Calculated properties

Crystal, Space group, Method, Remark, Result, lab value
monoclinic gallium telluride, C2/m, DFT-r2SCAN, the highest polar mode's, ωTO(Γ) 274 cm⁻¹, -
cotunnite-type calcium hydride, Pnma, r²SCAN0, -, calculated energy gap 5.12 eV, -
gray tin (tin), -, r²SCAN+D4, without LO-TO splitting, top zone-centre optical mode 191 cm⁻¹, "Sn (diamond cubic (alpha-Sn), Fd-3m): highest zone-centre phonon = 198 cm⁻¹ (film, 300 K, Raman spectroscopy)"
manganese metasilicate clinopyroxene, -, DFT-r2SCAN, -, formation energy from the elements -2.60 eV/atom, "MnSiO3 (P-1): formation enthalpy = -315.7 kcal/mol, or -2.738 eV/atom (298 K, crystalline)"